First-principles data

HSE06 defect energies with PBEsol corrections in mass action gives 4H-SiC:Al ([Al] = 10^17.1 cm⁻³, growth temperature 1900 °C, anion share 1) a log10 of the holes per cm³ of 16.45, a log10 of the compensating charge per cm³ of 12.64, a log10 of the solubility per cm³ of 19.95 and a supersaturation of -1.91 eV.
r2SCAN predicts that rhombohedral Y2ScNi2 [R-3] has a volume of 21.0 Å³/atom.
PBE predicts that the tetragonal CsRhPtPb2 (001) surface [I-4m2] has a surface energy of 0.20 J/m2.
VASP (PBE, initial state) gives the H3C–Si(O)(O)–S–Si(O)–OH surface dimer at a strain of +0.5% a O 1s shift of -0.58 eV and a Si 2p shift of the right atom of 0.61 eV.
VASP (PBE, rigid bands) gives CN|Ge3|NC at +0.35% strain with 20×10¹² electrons per cm² a Stark shift of the gap of -22 meV.
Our DFT code (PBEsol) gives Si: silicon with 1 C, 1 F and 1 H added, and 3 Si removed, in charge state −1, structure b9e848 an energy from the start of 0.51 eV.
r²SCAN+rVV10 gives the (210) face of cubic Cs2S (caesium sulphide) [Fm-3m] a surface energy of 0.34 J/m2.
HSE06 gives rhombohedral SmZnPO [R-3m] (remark: 4f levels left out) a calculated least direct gap of 2.05 eV.
r2SCAN gives tetragonal Pa2NiIn4Sb2 [I4/mmm] a volume of 24.5 Å³/atom.
In experiments on ScB2 (P6/mmm), the volume is 10.08 Å³/atom (diffraction). PBE predicts that AlB2-type scandium diboride [P6/mmm] has a volume of 10.0 Å³/atom.
r2SCAN predicts that the (0001) face of hexagonal ReB2 (rhenium diboride) [P63/mmc] has a surface energy of 1.73 J/m2.
r2SCAN predicts that the orthorhombic AcInGe (103) surface [Imma] has a surface energy of 0.72 J/m2.
r2SCAN predicts that monoclinic Gd2O2(OH)Cl [Pm] has a largest atomic moment of 6.86 μB, a magnetisation of 0.00 T and a lead of parallel spins over the best other order of -4 meV per magnetic atom.
Experiment gives Zn2SiO4 (R-3) a volume of 12.46 Å³/atom (diffraction). r2SCAN predicts that orthorhombic Zn2SiO4 (zinc orthosilicate) [Fddd] has a volume of 13.6 Å³/atom.
r2SCAN predicts that monoclinic CdSnF4 [C2/c] has a density of 5.62 g/cm³, an energy above competing phases of 39 meV/atom and a cohesive energy of 3.72 eV/atom.
PBE gives the B2 LaMg (211) surface [Pm-3m] a work function of 3.08 eV.